Computed values

Compound, Symmetry, experiment, Functional, Volume per atom [A^3/atom]
Pa₂Ag, R-3m, -, optB86b-vdW, 23.0
Na₃FeSnS₅, C222, -, r2SCAN meta-GGA, 25.6
AgMnCl₃, R3c, -, r²SCAN+rVV10, 21.6
Sr₂CoReO₆, I4/m, volume 12.30 Å³/atom (diffraction), r2SCAN meta-GGA, 12.2
Li₂Mg(CO₃)₂, R-3, -, PBE0, 9.3
cubic Heusler LuPt₂In, -, -, DFT (PBE), 19.1
InSe (indium monoselenide), Iba2, -, vdW-DF3-opt2, 28.4
CoMnF₄, P2/m, -, r²SCAN+U, 12.3